Computed values

crystal	space group	system	method	result	experiment
Ba<sub>5</sub>Cd<sub>4</sub>Zn<sub>6</sub>O<sub>15</sub>	C2/m	-	r2SCAN	binding energy of a hydrogen-like donor 8.97 meV; orbital radius of a hydrogen-like donor 32.5 Å; static permittivity that screens a point charge 24.7	-
CsCaP	P4/nmm	-	HSE06	calculated band gap 2.37 eV	-
scheelite-type hafnium silicate	-	-	LDA	net magnetic moment 0.00 μB/atom	-
KIr<sub>2</sub>P<sub>2</sub>	I4/mmm	-	PBE	volume 20.7 Å³/atom	-
HoRhIrSi<sub>2</sub>	P4/nmm	-	r2SCAN	formation energy -1.19 eV/atom	-
+1.5%-strained GaInSb<sub>2</sub>	-	-	golden rule with model ε(q) on k·p from HSE with spin-orbit coupling, exact exchange interpolated by composition	log10 of the direct hole Auger coefficient Cp -25.99 cm⁶/s	-
Ca<sub>2</sub>PI	R-3m	-	r2SCAN	net magnetic moment 0.00 μB/atom	-
CoCuGa<sub>3</sub>	P3m1	-	r2SCAN	calculated band gap 0.00 eV	-
CaBeO<sub>2</sub>	P3<sub>1</sub>21	Al atom occupying a Be lattice site	the study of a defect in HSE06 (on r2SCAN+rVV10's structures)	dopant donor level below the conduction-band bottom, by HSE06 1.33 eV; defect's acceptor level by HSE06, above the valence-band top 5.61 eV; defect's deepest level by HSE06, from the nearer band edge 1.33 eV	-
germanium monosulfide (GeS)	Pca2<sub>1</sub>	-	r2SCAN+D4	volume 23.4 Å³/atom	GeS (Pnma): volume = 20.48 Å³/atom (diffraction)
Hf<sub>5</sub>Ge<sub>3</sub>Si	P6<sub>3</sub>/mcm	-	BEEF-vdW	net magnetic moment 0.00 μB/atom	-
YGeBr<sub>2</sub>Cl<sub>3</sub>(0 1 2) surface	P2<sub>1</sub>/m	-	r2SCAN+D4	surface energy 0.17 J/m2	-
HfO2: polar orthorhombic HfO2 with 5 H added, in charge state +1, structure 65dbb6	-	-	our DFT code (PBEsol)	energy from the start -0.33 eV	-
strontium gallate (SrGa<sub>2</sub>O<sub>4</sub>)	P2<sub>1</sub>/m	-	r2SCAN	density 5.47 g/cm³; cohesive energy 5.09 eV/atom	-
5 µm wurtzite AlN layer with a doping concentration of 3×10¹⁶ cm⁻³	-	-	Quantum ESPRESSO (PBE)	breakdown voltage 2200 V; peak field at breakdown 6.04 MV/cm; log10 of the tunnelling current at breakdown -4.08 A/cm²; electrons' drift velocity at breakdown 0.816 10⁷ cm/s	-
MgNiGa<sub>2</sub>	Cmcm	-	r2SCAN	formation energy -0.34 eV/atom	-